C3H4N4O (P21/c): calculated and measured properties

Volume: expt.: 9.48 Å³/atom (298 K, diffraction) | calculated: r²SCAN+rVV10 8.67 Å³/atom